Computed values

Within DFT-r2SCAN, MnP-type RuP is found to have a total magnetic moment per atom of 0.00 Bohr magnetons per atom.

Y3ZrF [Pm-3m] was studied in r2SCAN+rVV10, where its maximum local moment m_max equals 0.61 μ_B, its net magnetization equals 0.00 T, its absolute DOS spin polarization at E_F equals 0.00 % and its magnetic energy difference ΔE = E_other − E_FM (lowest-energy other order) equals -12 meV per magnetic atom.

A (110)-oriented surface of Ca2YIr4Ge4 [I-42m, no. 121] was studied in DFT-r2SCAN, where its surface formation energy equals 1.42 J/m^2.

Within DFT-r2SCAN, the (110) surface of half-Heusler NbRuSb [F-43m] is found to have an E_vac − E_F of 4.17 eV.

NaBaNb2O6 [P4/mmm, no. 123] was studied in DFT-r2SCAN, where its total magnetic moment per atom equals 0.00 Bohr magnetons per atom.

A (001)-oriented surface of Bi3FeO7 [P2_1, no. 4] was studied in r2SCAN+U, where its surface formation energy equals 0.47 J/m^2.

Within DFT-HSE06, Cs4MgF6 [R-3c, no. 167] is found to have a calculated band gap of 7.22 eV.

Within DFT-r2SCAN, K3Ta3O6(BO3)2 [P-62m, no. 189] is found to have a B_0 of 166 GPa.

Hf2TiN3 [I4/mmm] was studied in DFT-r2SCAN, where its G equals 170 GPa and its E-modulus equals 422 GPa.

Within DFT-r2SCAN, SrMg2Zn3 [Cmmm] is found to have a crystallographic density D_x of 4.28 g/cm3, an energy relative to the most stable decomposition products of 0 meV/atom, an E_coh per atom of 1.80 eV/atom and a density of states at the Fermi energy of 0.37 per eV per atom.

Within DFT-r2SCAN, Sc2HfO5 [Pnma, no. 62] is found to have a volume per atom of 10.4 A^3/atom.

MnFe5Al6 [P4/mmm] was studied in DFT-r2SCAN, where its formation energy from the elements equals -0.26 eV/atom.

Bi3ScS6 [P21/m] was studied in DFT-r2SCAN, where its total magnetic moment per atom equals 0.00 Bohr magnetons per atom.

Within r2SCAN+rVV10, the (001) surface of GdIr2Si2 [P4/nmm] is found to have a surface formation energy of 2.06 J/m^2.

Within r2SCAN+U, Mg2Mn3O8 [C2/m] is found to have a B_0 of 140 GPa.

Within spin-polarised G₀W₀@r2SCAN (with r2SCAN+U's spin-orbit coupling added), CuV2O6 [P-1, no. 2] (start: r²SCAN) is found to have a r2SCAN+G0W0 band gap with SOC of 2.61 eV, a splitting between majority- and minority-spin CBMs in r²SCAN-based G0W0 with spin-orbit interaction of 0.91 eV and an E(lowest empty d) − E_CBM (G₀W₀/r²SCAN + SOC) of 0.00 eV.

Within DFT-r2SCAN, a (100)-oriented surface of Li2SnSe3 [Cc, no. 9] is found to have a surface formation energy of 0.30 J/m^2.

Zn2SnGeN4 [Pmn21] was studied in DFT-HSE06, where its HSE06 lattice thermal conductivity in the a direction at 300 K from the phonon BTE equals 49.95 W m-1 K-1, its bb component of the lattice thermal conductivity tensor at 300 K (BTE with HSE06 force constants) equals 42.26 W m-1 K-1, its c-axis lattice thermal conductivity at 300 K from the Boltzmann transport equation with HSE06 equals 49.26 W m-1 K-1, its HSE06 BTE mean free path Λ_50 at 50% thermal conductivity accumulation at 300 K equals 403.7 nm, its average isotopically pure lattice thermal conductivity at 300 K (BTE, HSE06) equals 50.77 W m-1 K-1 and its fraction of the scattering of heat-carrying phonons arising from four-phonon (4ph) processes in an HSE06 Boltzmann transport calculation at 300 K equals 3.5 %.

Ca11Cu4In9 [Cmmm, no. 65] was studied in DFT-r2SCAN, where its calculated band gap equals 0.00 eV.

Within DFT-r2SCAN, a (110)-oriented surface of HfZr4N [C2/c, no. 15] is found to have a surface formation energy of 1.91 J/m^2.

CrPSe2S2 [C2/m] was studied in DFT-HSE06, where its calculated smallest valence-to-conduction band separation at the same k-point equals 1.46 eV.

Within DFT-r2SCAN, Ra2CuScO4 [P4/mmm] is found to have a formation energy from the elements of -2.71 eV/atom.

Sm2(CN2)3 [C2/m, no. 12] was studied in Boltzmann equation in r2SCAN, where its coherence fraction κ_C/(κ_P + κ_C) at 300 K from r2SCAN BTE calculations equals 2.59 %, its lattice thermal conductivity anisotropy ratio κ_max/κ_min at 300 K (BTE, r2SCAN) equals 1.97, its κ_lat along the lowest-conductivity axis (T = 300 K, BTE, r²SCAN) equals 5.73 W m-1 K-1, its mode-averaged phonon linewidth normalized by frequency at 300 K with the r2SCAN meta-GGA equals 1.8 % and its avg. lattice thermal conductivity (LTC) at 300 K with the r2SCAN meta-GGA equals 8.01 W m-1 K-1.

HgCdO2 [C2/m] was studied in HSE06 with spin-orbit coupling where it matters, averaged at 300 K, over all directions, where its avg. m_h* at the HSE06 level equals 1.26 m_0.

PtTeCl2 [P-1, no. 2] was studied in HSE06, with r2SCAN's spin-orbit correction, where its calculated energy gap of the photodiode's absorbing layer equals 1.78 eV.

KN5 [Pnma, no. 62] was studied in DFT-r2SCAN, where its total magnetic moment per atom equals 0.00 Bohr magnetons per atom.

BaZnPF [P4/nmm, no. 129] was studied in DFT-r2SCAN, where its B_0 equals 60 GPa.

Within DFT-r2SCAN, Sc2V3O8 [Cmc2_1, no. 36] is found to have a G of 56 GPa and an E-modulus of 153 GPa.

Within Boltzmann equation in r2SCAN+U, CaNi2F6 [P-31m] is found to have a relative contribution of phonon coherences to the lattice thermal conductivity at 300 K (BTE, r2SCAN+U) of 4.92 % and a mean fractional phonon linewidth ⟨Γ/ω⟩ at T = 300 K from r²SCAN+U of 1.7 %.

monoclinic ZnMoO4 was studied in the Bethe-Salpeter equation (on r2SCAN's bands), where its BSE-calculated electron–hole binding energy of the lowest-lying spin-singlet exciton equals 0.406 eV, its singlet–triplet exchange splitting of the lowest exciton equals 127.5 meV, its lowest bright exciton oscillator strength for optimally polarised light equals 1.6 per nm³, its first bright exciton's total oscillator strength equals 0.54 per nm³, its splitting between the lowest singlet and the first non-dark singlet equals 0.000 meV and its energy separation from S_1 to the first bright excitonic state equals 0.000 meV.

Within r2SCAN+rVV10, CaMgZnAs2 [P3m1, no. 156] is found to have a calculated band gap of 1.25 eV.

B2 LuAu [Pm-3m, no. 221] was studied in DFT-r2SCAN, where its volume per atom equals 21.5 A^3/atom. In experiments on it, the volume is 21.35 Å³/atom (diffraction).